DFT results

According to DFT-r2SCAN, MnCo2Pt (I4/mmm) has a volumetric mass density of 11.63 g/cm^3, a decomposition energy (negative if stable) of 225 meV atom⁻¹, a cohesive energy of 4.75 eV/atom and a DOS(EF) of 0.74 per eV per atom.
At the DFT-r2SCAN level, CdO5OsSr (C2/c) shows a largest altermagnetic splitting between spin-up and spin-down bands of 0.18 eV, an average altermagnetic spin splitting of 0.050 eV and an E(lowest non-altermagnetic order) − E(lowest altermagnetic order) of 3.4 meV per magnetic atom.
According to r²SCAN+U, Fe3O12Y4 (P-1) has a volumetric mass density of 5.37 g/cm^3 and a decomposition energy (negative if stable) of 47 meV atom⁻¹.
At the DFT-HSE06 level, Br4CsIn (P4/n) shows a calculated VBM–CBM gap of 4.00 eV.
At the r²SCAN+rVV10 level, tetragonal BiOCl (P4/nmm) shows a net spin moment of 0.00 Bohr magnetons per atom.
At the DFT-HSE06 level, BaPbO3 (Imma) shows a calculated minimum direct band gap of 0.50 eV.
At the r²SCAN+U+rVV10 level, Br6MnNaRu (P312) shows a largest atomic magnetic moment of 4.53 μB, a magnetization of 0.00 T and an energetic preference for ferromagnetism over the lowest-lying alternative ordering of -2 meV per magnetic atom.
At the DFT-PBE level, Cu2MgY2 (P4/mbm) shows a volumetric mass density of 5.02 g/cm^3, a decomposition energy (negative if stable) of -12 meV atom⁻¹, a cohesive energy of 3.64 eV/atom and a DOS(EF) of 1.10 per eV per atom.
According to r²SCAN+U, B3FeO6 (P-1) has a ΔHf of -2.33 eV/atom.
According to DFT-r2SCAN, TlCdZrF7 (Cmcm) has a calculated VBM–CBM gap of 5.63 eV.
At the DFT-HSE06 level, FMnO3Ta (Cc) shows a ΔHf of -2.78 eV/atom.
At the DFT-r2SCAN level, O5TcY2 (C2/m) shows a largest atomic magnetic moment of 1.25 μB and a magnetization of 0.00 T.
According to r²SCANh, CsBaPtAu (F-43m) has a volume of 31.7 Å^3/atom.
According to DFT-r2SCAN, C2VW (R3m) has a ΔHf of -0.35 eV/atom.
At the DFT-PBE level, Bi2CaMg2 (P-3m1) shows a volume of 30.7 Å^3/atom. Measurements on Bi2CaMg2 (P-3m1) find a volume of 29.76 Å³/atom (diffraction).
According to DFT-r2SCAN, LuCo3B2 (P6/mmm) (no spin) has a volume of 10.4 Å^3/atom. Measurements on LuCo3B2 (P6/mmm) find a volume of 10.77 Å³/atom (diffraction).
At the DFT-PBE level, CaIrSn2 (Cmcm) shows a volumetric mass density of 8.56 g/cm^3, a decomposition energy (negative if stable) of -79 meV atom⁻¹, a cohesive energy of 4.46 eV/atom and a DOS(EF) of 0.39 per eV per atom.
According to DFT-r2SCAN, KAgIrF7 (C2/c) has a volumetric mass density of 4.58 g/cm^3, a decomposition energy (negative if stable) of 43 meV atom⁻¹ and a cohesive energy of 3.60 eV/atom.
According to r²SCAN+U, CaCo4O5 (I-4) has a volumetric mass density of 4.62 g/cm^3 and a decomposition energy (negative if stable) of 61 meV atom⁻¹.
According to DFT-HSE06, As3K2SbTe2 (P21/m) has a calculated VBM–CBM gap of 1.53 eV.
At the DFT-r2SCAN level, MoN3Tc4 (P-6m2) shows a volume of 10.9 Å^3/atom.
According to DFT-r2SCAN, RbBa2Nb3O10 (Amm2) has a volume of 15.3 Å^3/atom.
At the DFT-r2SCAN level, GdCoB2 (Pnma) shows a net spin moment of 0.00 Bohr magnetons per atom.
At the DFT-HSE06 level, half-Heusler CdLiSb shows a calculated minimum direct band gap of 1.05 eV.